First-principles data

At the r²SCAN level, a monoclinic Cu6B12O25(100) slab (C2, #5) shows a specific surface energy of 1.73 J/m².
At the r²SCAN level, a hexagonal Ti2VGa(10-13) slab (P-6m2, #187) shows a specific surface energy of 1.97 J/m².
At the r²SCAN level, GaTa3N6 (R-3) shows an enthalpy of formation of -1.03 eV/atom.
At the r²SCAN level, a hexagonal TiWN2(10-13) slab (P6_3/mmc, #194) shows a WF of 3.44 eV.
According to r²SCAN, monoclinic Ba3Sr6La6Al6Re4O35 (C2/m, #12) has a ρ of 6.99 g/cc, an E_compound − E_competing phases of 68 meV atom⁻¹ and an E_coh per atom of 6.24 eV/atom.
At the HSE06 level, Bi6IrO12 (R-3) (remark: the magnetic order is undecided) shows a magnetization M of 0.00 μ_B/atom.
At the r²SCAN+rVV10 level, triclinic MoPNSe3 (P-1, #2) shows a volume of 20.0 A^3/atom.
At the r²SCAN level, Co2ZnSi (P4/mmm) shows a maximum local moment m_max of 0.60 Bohr magnetons, a magnetic polarization J of 0.00 T, a magnitude of the spin polarization at the Fermi level of 0.00 % and a min(E_non-FM) − EFM of -17 meV per magnetic atom.
According to r²SCAN, tetragonal Sc2InN3 (I4mm, #107) has an enthalpy of formation of -1.43 eV/atom.
According to r²SCAN, α-molybdenum trioxide (NSP calculation) has a ρ of 4.60 g/cc and an E_coh per atom of 5.58 eV/atom. Experimentally, MoO3 (Pnma) has a density of 4.7 g/cm³ (given as relative density). Experimentally, MoO3 (orthorhombic, Pnma) has a cohesive energy of 2136 kJ/mol (atomization energy at 0 K).
At the r²SCAN level, tetragonal VMnC (P4/mmm, #123) shows a maximum local moment m_max of 3.13 Bohr magnetons, a magnetic polarization J of 0.00 T, a magnitude of the spin polarization at the Fermi level of 0.00 % and a min(E_non-FM) − EFM of -156 meV per magnetic atom.
At the r²SCAN+U level, rhombohedral Li2WTcO6 (R3, #146) shows a maximum local moment m_max of 1.57 Bohr magnetons, a magnetic polarization J of 0.00 T and a min(E_non-FM) − EFM of -55 meV per magnetic atom.
According to r²SCAN, trigonal In4Si (P-3, #147) has a magnetization M of 0.00 μ_B/atom.
At the r²SCAN+rVV10 level, 2H-tungsten diselenide shows a ρ of 9.15 g/cc, an E_compound − E_competing phases of -614 meV atom⁻¹ and an E_coh per atom of 5.21 eV/atom. Experimentally, it has a density of 9 g/cm³ (hexagonal) and a cohesive energy of 5.13 eV per atom (heats of formation).
According to B3LYP, monoclinic P2O5 (phosphorus pentoxide) (C2, #5) has a volume of 14.3 A^3/atom. Experiment gives P2O5 (Pnma) a volume of 11.69 Å³/atom (diffraction).
At the r²SCAN level, tetragonal Li4Ga3AlGe4 (P-4m2, #115) shows a rigidity modulus of 52.9 GPa and an E of 122 GPa.
According to r²SCAN, orthorhombic MnGaSi (Pnma, #62) has a magnetization M of 0.00 μ_B/atom.
According to r²SCAN+rVV10, monoclinic Ti2Ni3Bi3 (P2_1/m, #11) has a magnetization M of 0.00 μ_B/atom.
At the r²SCAN level, tetragonal Co3NiPdPtCu4 (P4/mmm, #123) (remark: the magnetic order is undecided) shows a maximum local moment m_max of 2.08 Bohr magnetons, a magnetic polarization J of 0.64 T, a magnitude of the spin polarization at the Fermi level of 32 % and a min(E_non-FM) − EFM of 0.0 meV per magnetic atom.
At the r²SCAN+rVV10 level, a tetragonal Cr3N2(001) slab (I4/mmm, #139) shows a specific surface energy of 2.09 J/m².
According to r²SCAN+U, rhombohedral CaCo3Fe8O16 (R3m, #160) has a maximum local moment m_max of 4.01 Bohr magnetons, a magnetic polarization J of 1.16 T and a min(E_non-FM) − EFM of -69 meV per magnetic atom.
At the r²SCAN level, monoclinic ordered K0.5Li0.5O (P2_1/m, #11) shows a ρ of 2.42 g/cc, an E_compound − E_competing phases of 16 meV atom⁻¹ and an E_coh per atom of 3.41 eV/atom.
At the r²SCAN level, MgCdO2 (R-3m) shows a magnetization M of 0.00 μ_B/atom.
According to r²SCAN+rVV10, monoclinic Cu2O(SeO4) (C2/m, #12) has a magnetization M of 0.00 μ_B/atom.
At the r²SCAN level, trigonal MoC2 (P321, #150) shows a volume of 8.9 A^3/atom.
At the r²SCAN+U level, Cu3FeSc3RhO9 (P3m1) shows a K0 of 169 GPa.
At the r²SCAN level, rhombohedral NiB8 (R-3m, #166) shows an enthalpy of formation of 0.16 eV/atom.
According to r²SCAN+U, orthorhombic Zn4TiO5 (Pmn2_1, #31) has a magnetization M of 0.00 μ_B/atom.
At the r²SCAN level, Ba2Y2S5 (I4/mmm) shows an enthalpy of formation of -2.14 eV/atom.
According to r²SCAN+U+rVV10, orthorhombic BaMnSc2S5 (Cmcm, #63) has a magnetization M of 0.00 μ_B/atom.
According to r²SCAN+rVV10, FeTiAsSe2 (P21/m) (remark: the magnetic order is undecided) has a magnetization M of 0.45 μ_B/atom.
According to r²SCAN, Sr2Ca2MnTiGe2O12 (P1) has an enthalpy of formation of -2.74 eV/atom.